Computed values

crystal & symmetry & system & measured & functional & remark & result \\
\hline
SnSe2 & - & free-standing 2D crystal, two layers, parallel, Se over a deeper Se & - & r2SCAN+D3(BJ) & - & interlayer binding energy of the bilayer 0.282 J/m2 \\
trigonal ordered ZnSe0.5S0.5 & P3m1, no. 156 & 4 + 4 superlattice & - & GGA-PBE & - & volumetric mass density 4.590 g/cm^3; mean nearest-neighbour (NN) spacing 2.403 Å; lattice constant a 3.951 Å; c-axis lattice parameter 25.88 Å; mean interatomic distance between sulfur and its 4 nearest neighbouring atoms 2.388 Å; mean interatomic distance between selenium and its 4 nearest neighbouring atoms 2.457 Å \\
HfTi & P-3m1 & 2 + 2 superlattice & - & SCAN & - & average volume per atom 19.5 Å³/atom \\
Bi2SeTe2 & - & free-standing 2D crystal, two layers, parallel, Te over Te & - & LDA (VWN) & - & computed minimum direct band gap 0.529 eV \\
ScInN2 & P3m1 & 1 + 1 superlattice & - & GGA-PBEsol & - & ΘD (elastic) 406.3 K \\
tetragonal perovskite PbTiO3 & - & - & volume = 12.62 Å³/atom (298 K, diffraction) & GGA-PBE & - & average volume per atom 14.1 Å³/atom \\
CdHgZnS3 & P3m1 & - & - & PBE+D3(BJ) & doubtful: it includes the strain energy of another functional's geometry & formation energy -0.58 eV/atom \\
SnSSe & - & free-standing 2D crystal, two layers, parallel, Se over S & - & LDA & doubtful & electron affinity χ 5.81 eV \\
hexagonal GeC & P-6m2, no. 187 & - & - & LDA & - & electron band mass 0.35 m₀ \\
Cd2Hg2Zn2Se3S3 & Pc & 2 + 2 superlattice & - & GGA-PBEsol & doubtful: the gap is so narrow that the bands may be inverted & electron band mass 0.04 m₀ \\
NaLiMgGeO4 & C2/m & 2 + 2 superlattice & - & SevenNet-0 (machine-learned potential) & - & formation energy -2.05 eV/atom \\
ordered InSe0.5S0.5 & - & free-standing 2D crystal, two layers, turned 180°, S over In & - & BLYP+D3(BJ) & doubtful & electron affinity χ 4.41 eV \\
PtSe2 & - & free-standing 2D crystal, two layers, parallel, Se over Se & - & HSE06 & - & ionization potential (IP) 5.79 eV \\
trigonal In4AlGaSb6 & P3m1, no. 156 & 1 + 1 superlattice & - & revPBE & doubtful: it includes the strain energy of another functional's geometry & formation energy -0.15 eV/atom \\
monoclinic GeSiAs2O & Cc, no. 9 & - & - & GGA-PBEsol & - & average volume per atom 20.4 Å³/atom \\
trigonal CdMgZn2Se4 & P3m1, no. 156 & - & - & GGA-PBEsol & - & single-crystal elastic constant C33 100.6 GPa; single-crystal elastic constant C44 16.24 GPa; highest Γ-point phonon frequency of the simulation cell 306.8 cm^-1 \\
monoclinic ordered Zn0.5Cd0.5O & Cm, no. 8 & - & - & GGA-PBE & - & mean interatomic distance between zinc and its 4 nearest neighbouring atoms 2.028 Å \\
SnS2 & - & free-standing 2D crystal & - & PBE+D3(BJ) & - & formation energy -0.47 eV/atom \\
GdLaO3 & P3m1 & - & - & PBE0 & - & total magnetic moment per atom 1.40 μB/atom \\
monoclinic LaSiGe & P2/c, no. 13 & 2 + 2 superlattice & - & PET-MAD-S 1.6 (machine-learned potential) & - & Voigt–Reuss–Hill shear modulus 19.71 GPa; Young's modulus (Voigt–Reuss–Hill average) 53.60 GPa; isotropic Poisson ratio (VRH) 0.360; speed of sound (longitudinal, polycrystalline) 3.909 km s⁻¹; polycrystalline shear wave velocity 1.828 km s⁻¹; ΘD (elastic) 217.1 K \\
orthorhombic ordered PtGe0.5Si0.5 & Pmn2_1, no. 31 & - & - & PW91 & - & formation energy -0.52 eV/atom \\
CuI & - & free-standing 2D crystal & - & HSE03 & - & computed band gap 3.10 eV \\
MoTe2 & - & free-standing 2D crystal & - & r²SCAN & - & computed band gap 1.19 eV \\
Bi2S3 & - & sheet, two layers, parallel, S over S & - & r2SCAN+D3(BJ) & - & computed minimum direct band gap 1.450 eV \\